Calculated properties

GFN1-xTB (tight binding) run on zinc-blende InAs (F-43m), -1% biaxial strain in the (001) plane finished: lowest optical phonon at the zone centre (negative if imaginary) = 229.9 cm⁻¹
DFT-PBEsol run on InLiO (C2/m, monoclinic) finished: volume = 16 Å³/atom
DFT-PBE run on In3AlP3As (Aem2, orthorhombic) (remark: doubtful: it includes the strain energy of another functional's geometry) finished: energy relative to the Cm order = 0.025 meV/atom
GFN1-xTB (tight binding) run on Ga4PAs3 (R3m, rhombohedral) finished: lowest optical phonon at the zone centre (negative if imaginary) = 42.89 cm⁻¹
DFT-PBE run on GeSi2 (C2/m, monoclinic), -1.5% isotropic strain within the (001) plane finished: calculated smallest direct gap = 0.508 eV
DFT-PBEsol run on LiRuIn2 (Fm-3m, cubic) finished: density of states within about 0.2 eV of the Fermi level = 0.508 states/eV per atom, mean Fermi velocity = 6.327 10⁵ m/s
DFT-r2SCAN run on LaPt3B (P6/mmm, hexagonal), +0.8% isotropic strain within the (0001) plane finished: density of states within about 0.2 eV of the Fermi level = 0.399 states/eV per atom, energy relative to the unstrained cell = 2.276 meV/atom, mean in-plane stress, positive in tension = 2.620 GPa
DFT-r2SCAN run on cobalt monogermanide (Pm-3m, cubic) finished: net magnetic moment = 0.4 μB/atom
SevenNet-l3i5 (machine-learned potential) run on tetragonal BaTiO3 (P4mm) finished: volume = 13 Å³/atom; vs lab value: volume 12.81 Å³/atom (298 K, diffraction)
PBE+D3 run on indium monotelluride (P6_3/mmc, hexagonal) (remark: doubtful) finished: mean Fermi velocity = 7.369 10⁵ m/s, energy relative to the rocksalt structure = 26.08 meV/atom
DFT-r2SCAN run on ZrAg5Sn2 (Pmm2, orthorhombic), +2% isotropic strain within the (100) plane finished: density of states within about 0.2 eV of the Fermi level = 0.410 states/eV per atom, energy relative to the unstrained cell = 5.934 meV/atom, mean in-plane stress, positive in tension = 2.387 GPa
DFT-PBEsol run on β-beryllium oxide finished: calculated band gap = 7.1 eV; vs lab value: BeO (P63mc): band gap 10.59 eV (ground-state structure, not zinc-blende; at Γ)
DFT-PBEsol run on YVCoAu (Amm2, orthorhombic), external pressure of 2.5 GPa finished: volume = 18 Å³/atom
PET-MAD-S 1.6 (machine-learned potential) run on alumina (R3m, rhombohedral), +1.5% strain along [11-20], no Poisson relaxation finished: energy relative to the unstrained cell = 2.374 meV/atom, uniaxial stress, positive in tension = 5.575 GPa
LAK run on Nb6WC2N5 (P3m1, trigonal) finished: density of states within about 0.4 eV of the Fermi level = 0.269 states/eV per atom
DFT-PBE run on cubic perovskite SrCoO3 (Pm-3m), -2.4% biaxial strain in the (001) plane, other dimensions held finished: net magnetic moment = 0.5 μB/atom; vs lab value: unstrained SrCoO3 (cubic perovskite, Pm-3m): saturation moment per atom 0.5 μB
PBEsol+D3(BJ) run on InGa3SeS3 (P3m1, trigonal), -1% axial strain in the [0001] direction finished: calculated smallest direct gap = 1.114 eV
rev-vdW-DF2 run on HfPtS2Se2 (P2/m, monoclinic) (remark: doubtful) finished: mean electron effective mass = 0.45 m_e
rev-vdW-DF2 run on MoReS4 (P-6m2, hexagonal) finished: density = 6.430 g/cm³, mean distance to the nearest neighbour = 2.409 Å, lattice constant a = 3.175 Å, lattice constant c = 12.14 Å, mean distance from the S site to its 3 nearest neighbours = 2.409 Å
DFT-PBE run on Ge2SnTiO6 (Amm2, orthorhombic) (remark: without LO-TO splitting) finished: highest zone-center phonon frequency = 713 cm-1
DFT-HSE06 run on KLaRu2O6 (I-42m, tetragonal), +1.5% isotropic strain within the (001) plane finished: calculated band gap = 0.0 eV
PW91 run on NbSiC2 (P3m1, trigonal) (remark: doubtful: it includes the strain energy of another functional's geometry) finished: formation energy = 0.0 eV/atom
EAM (force field) run on Fe5Pd (P-3m1, trigonal) finished: volume = 12 Å³/atom
WC run on spinel CdIn2O4 (Fd-3m), +0.5% uniaxial strain along [110] finished: volume = 14 Å³/atom; vs lab value: unstrained CdIn2O4 (Fd-3m): volume 13.75 Å³/atom (diffraction)
DFT-PBE run on cubic SrF2 (Fm-3m), +2% biaxial strain in the (110) plane finished: calculated smallest direct gap = 6.959 eV
PBE+D3(BJ) run on gold dioxide (Cmcm, orthorhombic), -0.8% axial strain in the [100] direction finished: volume = 14 Å³/atom
DFT-PBEsol run on PdAu (R-3m), +1% biaxial strain in the (0001) plane finished: lattice constant a = 2.861 Å, lattice constant c = 13.62 Å, density = 15.66 g/cm³, mean distance to the nearest neighbour = 2.807 Å, shortest distance from Au to its first shell of neighbours = 2.807 Å, longest distance from Au to its first shell of neighbours = 2.861 Å
PBE0 run on alpha-quartz silica (P3_221, trigonal) finished: calculated band gap = 8.4 eV; vs lab value: band gap 9.0 eV (quartz, approximate)
DFT (LDA) run on InCrO3 (R3c, rhombohedral), -2% isotropic strain within the (11-20) plane finished: largest spin moment on one atom = 2.995 μB; vs lab value: unstrained InCrO3 (Pnma): ordered moment 2.5 μB (for Cr, 1.5 K, neutron powder diffraction)
DFT-PBEsol run on zinc metastannate (C2/m, monoclinic) finished: mean electron effective mass = 0.22 m_e
DFT-PBE run on ScCd2SbO6 (Fm-3m, cubic) finished: lattice constant a = 8.044 Å, density = 6.221 g/cm³, mean distance to the nearest neighbour = 2.152 Å
PBE+D4 run on In2SeS (P-3m1) finished: mean electron effective mass = 0.09 m_e